Simulation summary

Calculations on HfTa₂Nb₂C₅ (space group R3m) with r²SCAN yield an atomic volume of 11.4 Å³/atom. Calculations on half-Heusler TiPtGe (space group F4̄3m) with RPBE yield an atomic volume of 18.2 Å³/atom. Calculations on TaSbO₅ (space group I4mm) with SevenNet-l3i5 (machine-learned potential) yield an atomic volume of 18.9 Å³/atom. With optB88-vdW, we obtain for ordered Ta₁.₅Nb₀.₅TiC₃ (space group C2) (at 10 GPa) an atomic volume of 10.6 Å³/atom. Calculations on ordered Ga₀.₇₅Al₀.₂₅N (space group P3m1) with PET-OMat-S (machine-learned potential) yield an atomic volume of 11.5 Å³/atom. With MACE-MPA-0 (machine-learned potential), we obtain for ordered Mg₀.₃₇₅Cd₀.₆₂₅ (space group P3m1) (+1.5% uniaxial strain along [1-100]) an atomic volume of 22.6 Å³/atom. With LDA, we obtain for ordered In₀.₅Ga₀.₅Se₀.₅Te₀.₅ (space group R3m) (-3% biaxial strain in the (0001) plane) an atomic volume of 27.8 Å³/atom. With PET-MAD-S 1.6 (machine-learned potential), we obtain for Ag₂I₃ (space group R3̄c) (at 4 GPa) an atomic volume of 28.9 Å³/atom. Calculations on Ge3Si3N8 (space group Pm) with GGA-PBE yield an atomic volume of 11.8 Å³/atom. Experiment gives CaTiO3 (Pnma) a volume of 11.18 Å³/atom (298 K, diffraction). With rigid-ion Morse (force field), we obtain for CaTiO₃ (space group P4mm) (remark: doubtful) an atomic volume of 11.4 Å³/atom. Experimentally, unstrained Na2Si2O5 (P21/c) has a volume of 13.09 Å³/atom (diffraction). Calculations on Na₂Si₂O₅ (space group Ccc2) (+1% biaxial strain in the (001) plane) with r²SCAN yield an atomic volume of 13.9 Å³/atom. With r²SCAN, we obtain for ordered Sr₀.₅Ca₀.₅S (space group P4/mmm) an atomic volume of 25.5 Å³/atom.